Calculated properties

Q: What does r2SCAN+rVV10 give for BeNa$_4$As$_2$ in R-3m, No. 166?
A: The V/N is 24.7 A^3/atom.

Q: What does r²SCAN give for GaCr$_3$N in P-4m2, No. 115?
A: The calculated energy band gap is 0.00 eV.

Task: estimate the r²SCAN result for ScSr$_2$SbO$_6$ in Fm-3m, No. 225.
Answer: V/N 13.1 A^3/atom

Task: estimate the r²SCAN result for Pt$_2$ScSi in Cmcm, No. 63.
Answer: shear modulus μ 78 GPa and Young's modulus (Y) 206 GPa

Q: What does Boltzmann equation in r2SCAN give for RbScO2 in P63/mmc?
A: The average lattice thermal conductivity at 300 K (r2SCAN) is 8.9 W m-1 K-1, the ratio of κ$_L$ in the most conductive direction to that in the least conductive at 300 K (Boltzmann transport, r²SCAN) is 1.40, the smallest principal value of the lattice thermal conductivity tensor at 300 K from the Boltzmann transport equation with r²SCAN is 7.03 W m-1 K-1 and the average phonon linewidth-to-frequency ratio at 300 K from the Boltzmann transport equation with r2SCAN is 2.4 %.

Task: estimate the r²SCAN result for Pt$_9$Sc$_5$Si$_7$ (11-21) in P-6, No. 174.
Answer: E$_{surf}$ 1.77 J/m²

Task: estimate the r²SCAN result for Sr$_2$SbI in R-3m, No. 166.
Answer: optical dielectric constant 5.75

Task: estimate the PBEsol result for MgKAs in P4/nmm, No. 129 (temperature: 300).
Answer: κ$_L$ along the c axis at 300 K from the phonon BTE with PBEsol 1.61 W m-1 K-1

Task: estimate the PBEsol, harmonic result for BiCa$_2$H$_2$ in I4/mmm, No. 139 (element: Bi).
Answer: minimum PBEsol ω$_{opt}$ at Γ (< 0 if imaginary) 104 1/cm, highest zone-centre vibrational frequency in PBEsol neglecting LO–TO splitting 995 1/cm, lowest phonon frequency at cell-doubling q-points (PBEsol, negative if imaginary) 49 1/cm, most negative phonon frequency (PBEsol, 0 if no imaginary modes) 0 1/cm, maximum phonon frequency (PBEsol) 1055 1/cm and centroid of the PBEsol phonon density of states 449 1/cm

Q: What does PBEsol, fully quasi-harmonic give for ordered Ga$_{0.25}$Al$_{0.75}$ in Pm-3m, No. 221?
A: The mean linear thermal expansion coefficient at 300 K (full QHA, PBEsol) is 28.8 ppm/°C.

Q: What does r²SCAN give for BiCs$_3$F$_6$ in Fm-3m, No. 225 (remark: without LO-TO splitting)?
A: The highest-frequency Γ mode without LO–TO splitting is 468 1/cm.

Task: estimate the r²SCAN result for Hf2PdH2 in I4/mmm.
Answer: calculated energy band gap 0.00 eV

Q: What does r²SCAN give for cesium hexafluorosilicate in Fm-3m, No. 225?
A: The density is 3.86 g/cc, the decomposition energy ΔE$_d$ (compound minus competing phases) is -87 meV/atom and the atomisation energy per atom is 4.69 eV atom⁻¹.

Task: estimate the isotropic Eliashberg theory in PBEsol result for Th$_2$CN in R-3m, No. 166.
Answer: isotropic Migdal–Eliashberg critical temperature 2.3 K

Task: estimate the PBE result for AlZr in P4/mmm, No. 123.
Answer: V/N 19.3 A^3/atom

Q: What does r²SCAN give for LiSiB in F-43m, No. 216?
A: The V/N is 10.4 A^3/atom.

When Na2MgC2O6 (R-3) is measured, the bulk modulus is 68.6 GPa (single crystal, synchrotron single-crystal XRD in a diamond-anvil cell).
Task: estimate the r²SCAN result for eitelite Na$_2$MgC$_2$O$_6$.
Answer: volumetric elastic modulus 76 GPa, shear modulus μ 41 GPa and Young's modulus (Y) 105 GPa

In experiments on K2SiF6 (Fm-3m), the refractive index is 1.34 (hieratite, at 589 nm).
Q: What does r2SCAN, of the electrons alone, at long wavelengths give for cubic K2SiF6 in Fm-3m?
A: The refr. index is 1.365 and the birefringence is 0.000.

Q: What does r²SCAN give for cubic calcium hexafluorozirconate in Fm-3m, No. 225?
A: The V/N is 19.4 A^3/atom.

Task: estimate the r2SCAN+rVV10 result for LaRbSe$_2$ in R-3m, No. 166.
Answer: density 4.70 g/cc, decomposition energy ΔE$_d$ (compound minus competing phases) -143 meV/atom and atomisation energy per atom 4.69 eV atom⁻¹

Q: What does r2SCAN+rVV10 give for LuTlSe$_2$ in R-3m, No. 166?
A: The V/N is 27.6 A^3/atom.

Task: estimate the linear response in PBEsol result for δ-niobium dihydride.
Answer: electron-phonon interaction constant λ 0.39

Q: What does r2SCAN+rVV10 give for TaBa$_2$N$_3$ in C2/c, No. 15?
A: The shear modulus μ is 32 GPa and the Young's modulus (Y) is 84 GPa.

Q: What does r²SCAN give for A15 Cr$_3$Ge?
A: The V/N is 12.8 A^3/atom.

Q: What does r²SCAN give for PtYSi in Pnma, No. 62?
A: The calculated energy band gap is 0.00 eV.

In the lab, OsAs2 (Pnnm) shows an optical gap of 0.9 eV (300 K, direct).
Task: estimate the r²SCAN result for omeiite (OsAs$_2$).
Answer: calculated energy band gap 0.80 eV

Task: estimate the HSE06 result for Cs2LiScI6 in Fm-3m.
Answer: calculated smallest direct gap 3.23 eV

Q: What does r2SCAN+rVV10 give for KSbSe$_2$ in R-3m, No. 166?
A: The calculated energy band gap is 0.94 eV.

Q: What does r2SCAN+D4 give for α-titanium nitride bromide in Pmmn, No. 59 (remark: or more)?
A: The maximum directional electron effective mass is 50 mₑ and the effective hole mass m$_h$* along the direction of largest mass is 50 mₑ.

Experimentally, SnCdTl2Se4 (I-42m) has a density of 7.144 g/cm³ (α, tetragonal, calculated from X-ray lattice parameters).
Q: What does r2SCAN+rVV10 give for SnCdTl$_2$Se$_4$ in I-42m, No. 121?
A: The density is 7.12 g/cc, the decomposition energy ΔE$_d$ (compound minus competing phases) is -20 meV/atom and the atomisation energy per atom is 3.10 eV atom⁻¹.

Task: estimate the PBEsol result for zirconium tin carbide MAX phase.
Answer: electrical resistivity at 300 K 17.1 uOhm cm

Q: What does PBEsol, quasi-harmonic to first order give for L21 AlAu$_2$Sc?
A: The direction-averaged linear CTE at 300 K from PBEsol is 16.2 ppm/°C, the average α$_L$ (PBEsol, 300–1000 K) is 16.7 ppm/°C and the PBEsol Grüneisen parameter γ at 300 K is 2.71.